At the hybrid DFT (HSE06) level, chalcopyrite CuGaSe2 [I-42d] shows a calculated smallest direct gap of 1.381 eV. In experiments on it, the band gap is 1.65 eV (optical absorption). According to DFT (PBEsol), the Fe-Co-Pt-Ni compound Fe3Co2PtNi2 [Fmmm] has a volume of 11.4 Å³/atom. At the SCAN level, the Pd-Sn-Bi compound PdSn3Bi3 [I4mm] (remark: doubtful: it includes the strain energy of another functional's geometry) shows a formation energy of 0.08 eV/atom. At the DFT (r2SCAN) level, Nb6Fe7 [R-3m] shows a magnetic moment of 0.94 μB/atom. According to DFT (PBEsol), the Al-Cu compound Al3Cu4 [I4/mmm] has a formation energy of -0.17 eV/atom. At the PET-OMat-S (machine-learned potential) level, Co4AgTi5 [P4/mmm] (remark: without LO-TO splitting) shows a highest zone-center phonon of 302 cm-1. According to PET-OMat-S (machine-learned potential), NaPrRuH6 [P4/nmm] has a volume of 11.4 Å³/atom. According to PET-OMat-S (machine-learned potential), BaSrZnLaTe4 [P2/m] has a volume of 36.0 Å³/atom. According to GFN1-xTB (tight binding), SiBi4Te7 [P-3m1] (at 8 GPa) has a volume of 25.7 Å³/atom. At the GAM level, ordered Cd0.25Hg0.75Te [Pmn2_1] ((001)-plane biaxial strain: -1.5%) shows an energy relative to the unstrained cell of 3.694 meV/atom and a mean in-plane stress, positive in tension of -0.875 GPa. At the M06-SX level, Hf2IrPtCu2Al2 [P-4m2] shows a calculated band gap of 0.00 eV. At the hybrid DFT (HSE06) level, yttrium oxide (Y5O7) [C2/m] (under uniaxial strain of +4.5% in the [010] direction, other dimensions fixed) shows a density of states within about 0.4 eV of the Fermi level of 0.129 states/eV per atom, an energy relative to the unstrained cell of 22.73 meV/atom and a uniaxial stress, positive in tension of 11.32 GPa. At the PBEsol+D3 level, KGaGeO4 [I-4] shows a volume of 15.9 Å³/atom. At the r2SCAN+SOC level, Ca2La2Pd2CuAg [Cm] (at 1 gigapascals) shows a density of states within about 0.2 eV of the Fermi level of 0.663 states/eV per atom. At the DFT (r2SCAN) level, Ti3NbMn4 [C2/m] shows a formation energy of -0.06 eV/atom. According to OFR2, titanium zinc nitride (Ti2ZnN) [R-3m] (under uniaxial strain of +2.4% in the [1-100] direction, other dimensions fixed) has a density of states within about 0.2 eV of the Fermi level of 0.633 states/eV per atom and a mean Fermi velocity of 2.899 10⁵ m/s.